With r2SCAN+rVV10, we obtain for tetragonal ordered Sr0.2Ca0.8Te (space group I4/mmm, No. 139) (remark: without LO-TO splitting) a highest phonon wavenumber at q = 0 (without LO–TO splitting) of 195 cm⁻¹.
Calculations on rhombohedral gadolinium oxide Gd2O3 (space group R-3c, No. 167) with r²SCAN (remark: without LO-TO splitting) yield a highest phonon wavenumber at q = 0 (without LO–TO splitting) of 568 cm⁻¹. When Gd2O3 (Ia-3) is measured, the highest zone-centre phonon is 569 cm⁻¹ (powder, Raman).
With r2SCAN+U, we obtain for cubic Ni3B7O13I boracite (remark: without LO-TO splitting) a highest phonon wavenumber at q = 0 (without LO–TO splitting) of 1243 cm⁻¹.
With r²SCAN, we obtain for RbNdTa2O7 (space group P4/mmm) (remark: has imaginary modes; without LO-TO splitting) a highest phonon wavenumber at q = 0 (without LO–TO splitting) of 927 cm⁻¹.
With r2SCAN+U, we obtain for ScGa2MoO6 (space group C2/c) (remark: without LO-TO splitting) a highest phonon wavenumber at q = 0 (without LO–TO splitting) of 737 cm⁻¹.
With r2SCAN+U, we obtain for triclinic indium chromium fluoride In2CrF6 (space group P-1, No. 2) (remark: without LO-TO splitting) a highest phonon wavenumber at q = 0 (without LO–TO splitting) of 501 cm⁻¹.
With r²SCAN, we obtain for Ag3SnCl2F6 (space group C2/m) (remark: without LO-TO splitting) a highest phonon wavenumber at q = 0 (without LO–TO splitting) of 553 cm⁻¹.
Calculations on hexagonal GaTe (space group P6_3/mmc, No. 194) with r2SCAN+rVV10 (remark: without LO-TO splitting) yield a highest phonon wavenumber at q = 0 (without LO–TO splitting) of 288 cm⁻¹. Experiment gives GaTe (P63/mmc) a highest zone-centre phonon of 287.3 cm⁻¹ (film, 9 nm, Raman).
Calculations on monoclinic CsCdPO4 (space group P2_1, No. 4) with r²SCAN (remark: without LO-TO splitting) yield a highest phonon wavenumber at q = 0 (without LO–TO splitting) of 1077 cm⁻¹.
Calculations on HfTeS4 (space group P2/m) with r2SCAN+rVV10 (remark: has imaginary modes; without LO-TO splitting) yield a highest phonon wavenumber at q = 0 (without LO–TO splitting) of 323 cm⁻¹.
Calculations on orthorhombic calcium yttrium gallium oxide CaYGa3O7 (space group Cmm2, No. 35) with r²SCAN (remark: has imaginary modes; without LO-TO splitting) yield a highest phonon wavenumber at q = 0 (without LO–TO splitting) of 807 cm⁻¹.
With r²SCAN, we obtain for monoclinic Cu8Ga2Al intermetallic (space group C2/m, No. 12) (remark: without LO-TO splitting) a highest phonon wavenumber at q = 0 (without LO–TO splitting) of 304 cm⁻¹.
Calculations on Ag2Mn(BO3)2 (space group R-3) with r2SCAN+U (remark: without LO-TO splitting) yield a highest phonon wavenumber at q = 0 (without LO–TO splitting) of 1207 cm⁻¹.
With r²SCAN, we obtain for monoclinic calcium indium vanadium oxide Ca2InVO6 (space group P2_1/c, No. 14) (remark: without LO-TO splitting) a highest phonon wavenumber at q = 0 (without LO–TO splitting) of 761 cm⁻¹.
With r2SCAN+rVV10, we obtain for monoclinic ordered Sr3As0.5P1.5 (space group P2_1/c, No. 14) (remark: has imaginary modes; without LO-TO splitting) a highest phonon wavenumber at q = 0 (without LO–TO splitting) of 278 cm⁻¹.
With r²SCAN, we obtain for monoclinic ZnGeN2 (space group P2_1/c, No. 14) (remark: without LO-TO splitting) a highest phonon wavenumber at q = 0 (without LO–TO splitting) of 787 cm⁻¹. Measurements on ZnGeN2 (Pna21) find a highest zone-centre phonon of 785.9 cm⁻¹ (single crystal, polarized micro-Raman).
With r2SCAN+rVV10, we obtain for trigonal CaAg2(CO3)2 (space group P-3, No. 147) (remark: has imaginary modes; without LO-TO splitting) a highest phonon wavenumber at q = 0 (without LO–TO splitting) of 1403 cm⁻¹.
Calculations on monoclinic titanium vanadium oxide TiVO4 (space group C2/m, No. 12) with r2SCAN+U (remark: without LO-TO splitting) yield a highest phonon wavenumber at q = 0 (without LO–TO splitting) of 888 cm⁻¹.
With r2SCAN+rVV10, we obtain for trigonal lithium thallium technetium chloride LiTlTcCl6 (space group P-31c, No. 163) (remark: without LO-TO splitting) a highest phonon wavenumber at q = 0 (without LO–TO splitting) of 373 cm⁻¹.
Calculations on monoclinic Bi3AsS6 (space group P2_1/m, No. 11) with r2SCAN+rVV10 (remark: has imaginary modes; without LO-TO splitting) yield a highest phonon wavenumber at q = 0 (without LO–TO splitting) of 360 cm⁻¹.
Calculations on tetragonal BaScSe2F (space group P4/mmm, No. 123) with r²SCAN (remark: without LO-TO splitting) yield a highest phonon wavenumber at q = 0 (without LO–TO splitting) of 357 cm⁻¹.
Calculations on Hg2SnSiAs4 (space group I-4) with r2SCAN+rVV10 (remark: without LO-TO splitting) yield a highest phonon wavenumber at q = 0 (without LO–TO splitting) of 368 cm⁻¹.
Calculations on ZnRh2Se4 (space group Fd-3m) with r²SCAN (remark: without LO-TO splitting) yield a highest phonon wavenumber at q = 0 (without LO–TO splitting) of 271 cm⁻¹.
With r2SCAN+rVV10, we obtain for orthorhombic Tl5Nb2S4Cl9 (space group Immm, No. 71) (remark: has imaginary modes; without LO-TO splitting) a highest phonon wavenumber at q = 0 (without LO–TO splitting) of 595 cm⁻¹.